First-principles data

Rh7Au2 (P-31m) by SevenNet-l3i5 (machine-learned potential) => cell volume per atom 15.2 Å³ per atom
WCl6 (P-31m) by r²SCAN+rVV10 => cell volume per atom 25.0 Å³ per atom; vs observed: WCl6 (R-3): volume 25.50 Å³/atom (diffraction)
Al4CoLa (Cmcm, no. 63) by vdW-DF3-opt2 => cell volume per atom 18.3 Å³ per atom; vs observed: Al4CoLa (Pmma): volume 18.40 Å³/atom (diffraction)
Co5Ir (P-62m, no. 189) by MACE-MPA-0 (machine-learned potential) => cell volume per atom 11.6 Å³ per atom
B-tantala (C2/c, no. 15), (100) biaxial strain, ε = -1% by GGA-PBEsol => cell volume per atom 11.8 Å³ per atom; vs observed: unstrained Ta2O5 (Pmmm): volume 12.73 Å³/atom (diffraction)
InNiY (P-62m, no. 189), (10-10) biaxial strain, ε = +3% by r²SCAN => cell volume per atom 20.6 Å³ per atom
Co8WTiTa2 (P-4m2, no. 115), at 8 GPa by EAM (force field) => cell volume per atom 12.5 Å³ per atom
LaNiAs2 (P4/nmm), +2% biaxial strain in the (001) plane by HISS+SOC => cell volume per atom 20.8 Å³ per atom
RbSrRhF6 (F-43m) by r²SCAN => cell volume per atom 14.6 Å³ per atom
A15 V3Ge (Pm-3n, no. 223), under uniaxial strain of -1.5% in the [110] direction by GGA-PBEsol => cell volume per atom 13.0 Å³ per atom; vs observed: unstrained V3Ge (Pm-3n): volume 13.61 Å³/atom (diffraction)
VMo2Nb3C2N4 (Cm, no. 8) by r²SCAN+rVV10 => cell volume per atom 10.4 Å³ per atom
carbon dioxide (CO2) (Pnma, no. 62) by PET-MAD-S 1.6+D3(BJ) (machine-learned potential) => cell volume per atom 14.2 Å³ per atom; vs observed: CO2 (Pa-3): volume 14.82 Å³/atom (150 K, diffraction)
MgCs2Ge (Cmcm, no. 63) by GGA-PBEsol => cell volume per atom 40.7 Å³ per atom
Hg3MgSe3Te (Amm2, no. 38) by r²SCAN-L => cell volume per atom 30.7 Å³ per atom
CaLaRu4Ge4 (P4/mmm) by GGA-PBEsol => cell volume per atom 18.1 Å³ per atom
RhRuZr6 (I4/mmm, no. 139) by r²SCAN+SOC => cell volume per atom 20.2 Å³ per atom
AgCuBa2Sb2 (P-6m2, no. 187) by N12 => cell volume per atom 29.5 Å³ per atom
C14N2H6SeO (P1, no. 1) by r²SCAN+D4 => cell volume per atom 10.4 Å³ per atom
CaCu2GeS2Te2 (P1, no. 1) by GGA-PBEsol => cell volume per atom 23.4 Å³ per atom
OsCoCa2O6 (I4/m, no. 87) by GGA-PBEsol => cell volume per atom 11.1 Å³ per atom
PuGe3 (Pm-3m, no. 221) by MACE-MPA-0 (machine-learned potential) (remark: not the ground state) => cell volume per atom 19.5 Å³ per atom
Cu3Mn (Pm-3m, no. 221) by SevenNet-l3i5 (machine-learned potential) (remark: not the ground state) => cell volume per atom 12.6 Å³ per atom
Nb3TeBr7 (P3m1) by r²SCAN+D3(BJ) => cell volume per atom 27.2 Å³ per atom
ZnAu (P21/m, no. 11) by PET-MAD-S 1.6 (machine-learned potential) => cell volume per atom 15.8 Å³ per atom; vs observed: ZnAu (Pm-3m): volume 16.23 Å³/atom (diffraction)